formula, symmetry, theory, average volume per atom [Å³ per atom], experiment
sodium yttrium tetrafluoride (NaYF4), #143, r2SCAN, 12.0, -
LiAlAsCl7, #186, r2SCAN+D4, 31.8, -
Cd(OCN)2, #12, r2SCAN+rVV10, 13.8, -
AcCu3Tc4O12, Im-3, r2SCAN, 10.9, -
Li2CaThSe4, #6, rev-vdW-DF2, 26.5, -
Ca5MgSn3, Imm2, r2SCAN, 34.1, -
lutetium oxide chloride (LuOCl), #129, HSE06+D3, 15.6, -
vacancy-ordered double perovskite cesium hexachloropalladate, -, PBE, 32.8, -
inverse trirutile Cr2WO6, -, r2SCAN+U, 10.4, volume 10.28 Å³/atom (diffraction)
tantalum monoarsenide (TaAs), #109, r2SCAN, 17.3, -
Cs2PdAuO4, #38, r2SCAN, 24.4, -
Cs3TeI, #221, r2SCAN+rVV10, 74.3, -
Y3BeB5, #189, r2SCAN, 12.8, -
Zr4BeP, I422, r2SCAN, 18.4, -
EuPd2Bi2, #129, r2SCAN+rVV10, 24.6, -
gamma-ferrous orthosilicate, -, r2SCAN+U, 10.0, "volume 9.98 Å³/atom (293 K, diffraction)"